{"formula": "Cs2AgAuTe2", "sg": "P-6m2", "xc": "DFT-r2SCAN", "lowest optical phonon at the zone centre (negative if imaginary) [cm⁻¹]": 31.17}
{"formula": "Zr3Ge2Sn", "sg": "P3m1, #156", "xc": "HISS", "calculated band gap [eV]": 0.00}
{"formula": "Ta2AlCo5", "sg": "C222", "xc": "DFT-PBEsol", "bulk modulus [GPa]": 229}
{"formula": "Ti2AlN", "sg": "R-3m, #166", "xc": "DFT-PBEsol", "resistivity at 300 K [μΩ cm]": 21.3, "lab value": "Ti2AlN (P63/mmc): resistivity 25 μΩ cm (ceramic)"}
{"formula": "CaMg5Se6", "sg": "C2/m, #12", "case": "+1% biaxial strain in the (100) plane", "xc": "DFT-PBEsol", "lowest optical phonon at the zone centre (negative if imaginary) [cm⁻¹]": 88.93, "mean electronic relative permittivity": 6.606, "long-wavelength refractive index (mean over directions)": 2.570}
{"formula": "Ta4NbV2", "sg": "Cmmm", "xc": "TPSS", "density of states within about 0.4 eV of the Fermi level [states/eV per atom]": 0.991}
{"formula": "ordered Cd0.75Mg0.25S0.5Se0.5", "sg": "R3m, #160", "xc": "DFT-PBEsol", "remark": "doubtful", "mean electronic relative permittivity": 6.309, "long-wavelength refractive index (mean over directions)": 2.512}
{"formula": "Rb2SnF2Cl4", "sg": "C2/m, #12", "xc": "DFT-r2SCAN", "remark": "doubtful", "hole mass (harmonic mean over directions) [m_e]": 1.623}
{"formula": "In3Al4P4Bi3", "sg": "R3m, #160", "xc": "HSE12", "density of states within about 0.4 eV of the Fermi level [states/eV per atom]": 0.182}
{"formula": "ordered TiAsTe0.5Se0.5", "sg": "Imm2, #44", "xc": "DFT-HSE06", "calculated band gap [eV]": 0.00}
{"formula": "Mg3BeSeTe3", "sg": "Pmm2, #25", "xc": "PBEsol+D3", "remark": "doubtful", "hole mass (harmonic mean over directions) [m_e]": 0.509}
{"formula": "CuGaSn", "sg": "F-43m", "case": "on the lattice of NiGaSn", "xc": "DFT-HSE06", "density of states within about 0.2 eV of the Fermi level [states/eV per atom]": 0.265, "mean Fermi velocity [10⁵ m/s]": 13.53}
{"formula": "CoSi2", "sg": "I4/mcm, #140", "xc": "PET-OMAD-S (machine-learned potential)", "volume [Å³/atom]": 11.8, "lab value": "CoSi2 (Fm-3m): volume 12.87 Å³/atom (diffraction)"}
{"formula": "MgMn3AuSn", "sg": "R3m", "xc": "DFT-HSE06", "remark": "not the ground state; doubtful", "calculated band gap [eV]": 0.00}
{"formula": "PbSn4Se5", "sg": "R-3m", "xc": "DFT-PBEsol", "remark": "without LO-TO splitting", "highest zone-center phonon [cm-1]": 158}
{"formula": "InMnGaF6", "sg": "P312", "case": "-3% biaxial strain in the (0001) plane", "xc": "DFT-r2SCAN", "volume [Å³/atom]": 16.2}
{"formula": "Ti2V3Fe", "sg": "R-3m, #166", "xc": "HSE12", "volume [Å³/atom]": 13.7}
{"formula": "MgHfCoGa", "sg": "F-43m", "case": "on the lattice of MgHfRhGa", "xc": "DFT-PBEsol", "density of states within about 0.2 eV of the Fermi level [states/eV per atom]": 0.601, "mean Fermi velocity [10⁵ m/s]": 3.213, "spin polarisation near the Fermi level [%]": -32.02, "largest spin moment on one atom [μB]": 0.560}
{"formula": "MgC2", "sg": "P42/mnm, #136", "case": "-0.5% biaxial strain in the (001) plane", "xc": "DFT-r2SCAN", "lattice constant a [Å]": 3.917, "lattice constant c [Å]": 4.951, "density [g/cm³]": 2.113, "mean distance to the nearest neighbour [Å]": 1.545, "shortest distance from C to its first shell of neighbours [Å]": 1.244, "longest distance from C to its first shell of neighbours [Å]": 1.244, "lab value": "unstrained MgC2 (P42/mnm): density 2.073 g/cm³ (X-ray); unstrained MgC2 (tetragonal, P42/mnm): a = 3.92, c = 5.02 Å"}
{"formula": "Rb3AuCl2", "sg": "I4/mmm, #139", "xc": "DFT-PBEsol", "electron effective mass [m_e]": 0.46}
{"formula": "CuAlSe2", "sg": "P42/m, #84", "xc": "DFT-PBEsol", "volume [Å³/atom]": 24.7, "lab value": "CuAlSe2 (I-42d): volume 21.54 Å³/atom (diffraction)"}
{"formula": "TeO2", "sg": "Fdd2, #43", "case": "+2% biaxial strain in the (001) plane", "xc": "DFT-PBEsol", "remark": "without LO-TO splitting", "highest zone-center phonon [cm-1]": 706, "lab value": "unstrained TeO2 (P43212): highest zone-centre phonon 786 cm⁻¹ (single crystal, 85 K, Raman scattering)"}
{"formula": "ordered Rb0.5Cs0.25K0.25AgS", "sg": "C2/m, #12", "xc": "DFT-HSE06", "calculated band gap [eV]": 1.33}
{"formula": "AgInS2", "sg": "P-4m2", "xc": "r²SCAN+SOC", "volume [Å³/atom]": 24.5, "lab value": "AgInS2 (R-3m): volume 19.76 Å³/atom (diffraction)"}